tetragonal Sr2HfSnO6 in I4/m, -1% biaxial strain in the (001) plane / GGA-PBEsol / V/N: 13.2 A^3/atom
trigonal Sn2PbS3 in P-3m1 / SevenNet-l3i5 (machine-learned potential) / V/N: 25.6 A^3/atom
InAl3Sb2As2 in Amm2 / PBE+D4 / V/N: 27.3 A^3/atom
hexagonal Ni2SeS in P-6m2 / PET-OMat-S (machine-learned potential) / V/N: 14.4 A^3/atom
rhombohedral Al4PAs3 in R3m, -3% biaxial strain in the (0001) plane / GFN1-xTB (tight binding) / V/N: 20.7 A^3/atom
rock-salt VN in Fm-3m / r²SCAN / V/N: 8.7 A^3/atom; vs measured: volume = 8.79 Å³/atom (diffraction)
rhombohedral Sc2AlGaO6 in R3, +1.2% biaxial strain in the (0001) plane / SevenNet-l3i5 (machine-learned potential) / V/N: 10.7 A^3/atom
monoclinic GaAlP2 in Cm / LDA / V/N: 19.9 A^3/atom
orthorhombic SnSi3C4 in Amm2, +0.8% uniaxial strain along [100] / SevenNet-l3i5 (machine-learned potential) / V/N: 11.9 A^3/atom
trigonal InAlSb2 in P3m1, -1.2% biaxial strain in the (0001) plane / SevenNet-0 (machine-learned potential) / V/N: 32.9 A^3/atom
trigonal Sn3Pb3C4Ge2 in P3m1 / rev-vdW-DF2 / V/N: 21.7 A^3/atom
trigonal LiNbO3, -1% uniaxial strain along [11-20] / GGA-PBEsol / V/N: 10.5 A^3/atom; vs measured: unstrained LiNbO3 (R3c): volume = 10.63 Å³/atom (293 K, diffraction)
monoclinic CrMnV2O8 in C2/m / GGA-PBE / V/N: 12.1 A^3/atom
tetragonal KLaSn2Te6 in P4/mmm / PET-OMAD-S (machine-learned potential) / V/N: 36.6 A^3/atom
trigonal Co7GeSi in P3m1, at 3 GPa / PET-OMat-S (machine-learned potential) / V/N: 11.0 A^3/atom
TaWSe2Te2 in P3m1, +1.5% biaxial strain in the (0001) plane / PBE+D3(BJ) / V/N: 23.0 A^3/atom